First-principles data

1. bcc K, (001) surface plane, 15.6 Å slab: DFT (PBEsol) vacuum work function 2.24 eV [experiment: K (Im-3m): work function 2.25 eV (mean of literature values)]
2. LiScTe2 (R3m), (11-20) surface, 4.6 Å film: DFT (PBEsol) electron affinity χ 3.96 eV
3. CSi (#194), (10-10) surface plane, 4.9 Å slab: DFT (PBEsol) valence band maximum below the vacuum level 5.85 eV [experiment: CSi (cubic, F-43m): ionisation energy 7 eV (photoemission threshold)]
4. Br5ClCs2Sn (#107): DFT (PBEsol) electron band mass 0.37 m₀
5. SnCuPF (P4/mmm), Ag substituting for Cu, 25% Ag: DFT (PBEsol) DOS near EF (about ±0.4 eV) 0.162 states/eV per atom
6. N3Ti2Zr (#139), neutral missing N atom (next to 2 Ti and 4 Zr), cell size N_atoms = 30: DFT (r2SCAN) mean radial displacement of the defect's first coordination shell (positive outward) 0.028 Å, max. displacement of host atoms 0.059 Å
7. CGeSi2 (#8), (010) surface plane, 6.9 Å slab: DFT (PBE) electron affinity χ 4.27 eV
8. GeNiPd (#31): DFT (PBE) DOS near EF (about ±0.4 eV) 0.391 states/eV per atom
9. CrGe2S3 (Immm): PET-OMat-S (machine-learned potential) highest zone-center phonon frequency of the computed cell 242.5 cm-1
10. MoSe2Te2W (#6): r2SCAN+D3(BJ) orientationally averaged effective hole mass (harmonic average) 1.284 m₀
11. AlBe4Cu (#8), neutral Cu antisite on the Be site (12-fold site), 36-atom supercell at -4.5% (110) epitaxial strain: PW91 DOS near EF (about ±0.4 eV) 0.164 states/eV per atom
12. AlGa2Li3O6 (#12): PBE+D3 ΔHf -2.13 eV/atom
13. Ge3SiSn4 (#156), Mn replacing Si, 1 in every 4, with +3% equibiaxial strain parallel to (0001) in the ordered crystal's frame: DFT (PBEsol) DOS near EF (about ±0.4 eV) 0.242 states/eV per atom, spin polarization near EF 6.21 %, total spin magnetic moment of the cell 3.698 μB, maximum spin magnetic moment on a single atom 3.436 μB
14. orthorhombic tridymite (O2Si) (#20), (110) surface plane, 4.4 Å slab: DFT (PBE) valence band maximum below the vacuum level 8.32 eV [experiment: O2Si (amorphous): ionisation energy 9.4 eV]
15. AsGaInSb (#160): RPBE DOS near EF (about ±0.2 eV) 0.106 states/eV per atom
16. Al2CoCuRu2 (#65), (100) surface plane, 6.2 Å slab: WC vacuum work function 4.63 eV
17. fluorite-type CoSi2 (#225), (111) surface plane, 15.4 Å slab: AM05 vacuum work function 5.07 eV [experiment: CoSi2 (Fm-3m): work function 4.77 eV (photoemission in ultrahigh vacuum)]
18. Sn3SSe5 (P31m), neutral Sn vacancy, 27-atom cell, from the pure elements: MACE-MPA-0+D3(BJ) (machine-learned potential) (remark: doubtful: the cell, or its vacuum, may be too small for this result) energy of formation 2.84 eV
19. CoFe (#11), (010) surface plane, 8.0 Å slab: DFT (PBE) total magnetic moment per atom 2.28 μB per atom
20. RuPdSi4 (R-3m), (11-20) surface, 4.0 Å film: DFT (PBEsol) vacuum work function 4.77 eV
21. Cu2Sb, (001) film, about 12 Å thick, with Pb for the outermost Sb: DFT (PBE) vacuum work function 3.92 eV
22. Ge9Si (#8), Sb replacing Ge (site 3 of 9), 1 out of 27: LAK (remark: doubtful: it includes the strain energy of another functional's geometry) ΔE_sub 1.11 eV
23. SSeSr2 (#123), (110) surface plane, 15.5 Å slab: DFT (r2SCAN) mean NN distance 3.039 Å, separation of the film's two opposite outermost atomic planes 12.54 Å, minimum atomic pair distance r_min 2.964 Å
24. GaInO4Zn (#160), neutral interstitial In, (0001) biaxial strain ε = +0.8% (indexed on the ordered crystal's axes), 28 atoms per cell, elemental reference states: DFT (r2SCAN) energy of formation 5.41 eV